Experiment gives Ag3RbSe2 (C2/m) a volume of 24.75 Å³/atom (diffraction). When monoclinic Ag3RbSe2 [C2/m] is calculated with PBE, the average volume per atom is 25.9 Å³/atom.